First-principles data

PBEsol run on Ge2La2Te in R-3m, #166 finished: average volume per atom = 27.1 Å^3/atom
HSE06+D3 run on InSe in C2/m, +0.75% biaxial strain in the (100) plane finished: average volume per atom = 28.6 Å^3/atom
r²SCAN run on BaHfS3 in R-3c finished: average volume per atom = 24.7 Å^3/atom
r2SCAN+rVV10+SOC run on InGaB2N4 in R3m finished: average volume per atom = 9.4 Å^3/atom
r2SCAN+rVV10 run on O3PbSn in R-3, #148 finished: average volume per atom = 16.4 Å^3/atom; vs measured: O3PbSn (Fd-3m): volume 15.39 Å³/atom (diffraction)
HSEsol run on Cs2F6NaZn in Fm-3m, #225, at a pressure of 8 GPa finished: average volume per atom = 14.1 Å^3/atom
MACE-MPA-0+D3(BJ) (machine-learned potential) run on Bi2Te3 in C2/m finished: average volume per atom = 34.5 Å^3/atom; vs measured: Bi2Te3 (R-3m): volume 33.87 Å³/atom (diffraction)
rMS-RPBEl run on trigonal BaSi2 in P-3m1, -1.5% biaxial strain in the (0001) plane finished: average volume per atom = 25.2 Å^3/atom; vs measured: unstrained BaSi2 (P-3m1): volume 25.20 Å³/atom (diffraction)
PET-OMat-S (machine-learned potential) run on CrN3NbW in P3m1, #156 (remark: not the ground state) finished: average volume per atom = 10.1 Å^3/atom
MS2 run on ordered Cd0.25Zn0.75O in P-4m2, #115 finished: average volume per atom = 12.9 Å^3/atom
r²SCAN run on NPtSr2Zn in P4/mmm, #123 finished: average volume per atom = 22.6 Å^3/atom
SevenNet-0+D3(BJ) (machine-learned potential) run on ordered Si0.5Ge0.5O2 in Pnc2, #30 finished: average volume per atom = 8.5 Å^3/atom
vdW-DF-cx run on CuInS4Si in I-4, #82, (001) in-plane biaxial strain of -0.5% finished: average volume per atom = 21.3 Å^3/atom
LDA run on SrZn2 in P6/mmm, #191 finished: average volume per atom = 23.0 Å^3/atom; vs measured: SrZn2 (Imma): volume 24.28 Å³/atom (diffraction)
r²SCAN run on MgLaScCd in F-43m, +2% uniaxial strain along [100] finished: average volume per atom = 27.0 Å^3/atom
HISS run on AuMgPtSc in F-43m, #216 finished: average volume per atom = 17.6 Å^3/atom
r²SCAN run on NbPbRh in F-43m, #216 finished: average volume per atom = 20.4 Å^3/atom
PET-OMat-S (machine-learned potential) run on Al2B4N3P3 in C222, #21, uniaxial strain ε = +1.5% along [100] finished: average volume per atom = 10.4 Å^3/atom
HSE06 run on ordered CdPbS0.5Te1.5 in P3m1, #156 finished: average volume per atom = 38.1 Å^3/atom
BLYP run on Ag3LaNi2 in P6/mmm, #191 finished: average volume per atom = 19.8 Å^3/atom
AM05 run on BaSe3 in P-421m, #113 finished: average volume per atom = 27.6 Å^3/atom; vs measured: volume 28.15 Å³/atom (diffraction)
PBEsol run on ordered BeCdSe0.5S1.5 in Pm, #6 finished: average volume per atom = 19.5 Å^3/atom
LDA run on ordered Au2Te0.5Se0.5 in P4mm, #99 finished: average volume per atom = 23.4 Å^3/atom
B1WC run on As2Ga4NSb in I-42m, #121, at a pressure of 0.5 GPa finished: average volume per atom = 19.8 Å^3/atom
r²SCAN run on AuCsF6Rb in Cm, #8, (010) in-plane biaxial strain of +2% finished: average volume per atom = 18.5 Å^3/atom
r2SCAN+D3(BJ) run on ordered Cd0.25Hg0.25Zn0.5S in I-4, #82 finished: average volume per atom = 22.0 Å^3/atom
LDA run on CaCl4Cs2 in I4/mmm, #139 finished: average volume per atom = 32.3 Å^3/atom
PBEsol run on Cu3Pd in Pmm2, #25 finished: average volume per atom = 12.3 Å^3/atom; vs measured: Cu3Pd (P4/mmm): volume 12.50 Å³/atom (diffraction)
WC run on MgS5Sr4 in I4/mmm, #139 finished: average volume per atom = 25.3 Å^3/atom
r²SCAN run on Mg3VO4 in Cmmm (remark: not the ground state) finished: average volume per atom = 9.5 Å^3/atom
PBEsol run on CaSe2Y in P4/mmm, #123 finished: average volume per atom = 23.8 Å^3/atom
r²SCAN run on MgZnS2 in Pna21 finished: average volume per atom = 21.1 Å^3/atom